Calculated properties

| Compound | Symmetry | Functional | Mean atomic volume [Å^3/atom] | measured |
|---|---|---|---|---|
| rhombohedral CuHf₃N₃Se₂ | R3̄m, No. 166 | DFT-r2SCAN | 15.0 | - |
| tetragonal ZnBe₃Se₄ | I4̄2m, No. 121 | DFT-r2SCAN | 18.5 | - |
| monoclinic Sr₃BiCuTi₃O₁₂ | Cc, No. 9 | DFT-r2SCAN | 11.9 | - |
| orthorhombic BaSi | Cmcm, No. 63 | DFT-r2SCAN | 31.6 | volume = 30.97 Å³/atom (diffraction) |
| tetragonal Co₂TlAs₂ | I4/mmm, No. 139 | DFT-r2SCAN | 19.1 | - |
| hexagonal TcOs₃ | P6₃/mmc, No. 194 | DFT-r2SCAN | 14.0 | - |
| Ni2GeSi | P21/m | DFT-r2SCAN | 12.6 | - |
| orthorhombic VMo₂C₂ | Cmcm, No. 63 | DFT-r2SCAN | 10.8 | - |